DFT (LDA) predicts that FeAl (Pm-3m) (+4.5% shear strain between [001] and [110]) has a total magnetic moment per atom of 0.29 Bohr magnetons per atom.
DFT (r2SCAN) gives InGaAl₂BP₅ (Cm) a theoretical smallest valence-to-conduction band gap at the same k-point of 0.958 eV.
DFT (r2SCAN) predicts that HfRhIn₅ (P4/mmm) (at 0.5 GPa) has a length of lattice vector a of 4.562 Å, a c-axis lattice parameter of 7.220 Å, a crystallographic density D_x of 9.457 g cm⁻³, an average nearest-neighbor distance ⟨d_NN⟩ of 2.837 Å, a shortest Rh–neighbor distance in the first coordination shell of 2.729 Å and a largest Rh–ligand distance in the first coordination shell of 2.729 Å.
WC predicts that TiMoTaC₃ (C2/m) (remark: doubtful: it includes the strain energy of another functional's geometry) has a formation energy per atom of -0.58 eV atom⁻¹.
PET-OMat-S (machine-learned potential) predicts that Ti₄Se₃S (C2) (lattice fixed to that of Zr₄Se₃S) has a bulk elastic modulus of 55 GPa.
DFT (LDA) gives CdHgSTe (P3m1) (ε_biax = +0.5% in the (11-20) plane) a lowest ω_opt(Γ) (< 0 if imaginary) of 23.75 cm⁻¹.
DFT (r2SCAN) gives Pt7Pb (Fm-3m) (+2% biaxial strain in the (110) plane) an E_strain of 9.596 meV per atom and a mean in-plane normal stress in the tension-positive convention of 5.167 GPa.
DFT (PBEsol) gives AuSnSb (P-43m) a volume per atom of 25.3 Å³/atom.
MS1 predicts that B2 IrAl (uniaxial strain ε = +3% along [110]) has a theoretical band gap E_g of 0.00 eV.
EAM (force field) predicts that NiAl3 (Pmmm) (-0.8% biaxial strain in the (010) plane) has a volume per atom of 13.8 Å³/atom.
EAM (force field) predicts that TiCoCu (I4mm) (at 7.5 GPa) (remark: doubtful: it relaxed to a cell whose proportions differ from the given one's by over 8%) has a volume per atom of 12.7 Å³/atom.
hybrid DFT (HSE06) gives CuCdF₅ (C2/m) (remark: doubtful: the run may have ended in a false, metastable or unconverged electronic or spin state) a total magnetic moment per atom of 0.14 Bohr magnetons per atom.
PET-OMAD-S (machine-learned potential) gives InSbTe₂ (P4/mmm) a volume per atom of 29.7 Å³/atom.
When Ar (fcc, Fm-3m) is measured, the band gap is 14.2 eV. HSEsol predicts that hexagonal close-packed argon has a theoretical smallest valence-to-conduction band gap at the same k-point of 10.19 eV.
DFT (r2SCAN) predicts that WNi7 (Fm-3m) (+2.4% uniaxial strain along [111]) (remark: doubtful) has a total magnetic moment per atom of 0.21 Bohr magnetons per atom.
Measurements on unstrained Ti2Sn (P63/mmc) find a volume of 17.81 Å³/atom (diffraction). r2SCAN+SOC predicts that Ti₂Sn (P6₃/mmc) (ε_biax = +2.4% in the (10-10) plane) has a volume per atom of 18.7 Å³/atom.